First-principles data

TaNbC2 [P-6] (on the lattice of TaNbN2) was studied in GGA-PBEsol, where its electronic DOS in a window of about ±0.4 eV centered on the Fermi energy equals 0.580 states/eV per atom.

wurtzite copper(I) chloride was studied in GFN1-xTB (tight binding), where its c33 equals 87.23 GPa and its c44 equals 10.55 GPa.

CuTi [C2/m] was studied in SevenNet-0 (machine-learned potential), where its atomic volume equals 14.7 A^3/atom. As measured, CuTi (P4/mmm) has a volume of 14.08 Å³/atom (diffraction).

RuNbSr₂O₆ [P4/mbm] was studied in HSEsol, where its calculated bandgap equals 0.00 eV.

Within LDA, Ni3SnBi [P-6m2] is found to have a softest optical mode frequency at q = 0 (negative if unstable) of 75.26 cm-1.

Within PW91, ZnLaPO [P4/nmm] is found to have an electron effective mass of 0.25 m0.

CdAu₂Pt₄Li [Pmmm] (biaxially strained by +2.4% in the (001) plane) was studied in PET-MAD-S 1.6 (machine-learned potential), where its atomic volume equals 16.2 A^3/atom.

NiCu3Al4 [P4/mmm] (+1.5% biaxial strain in the (110) plane) was studied in GGA-PBE, where its electronic DOS in a window of about ±0.2 eV centered on the Fermi energy equals 0.247 states/eV per atom.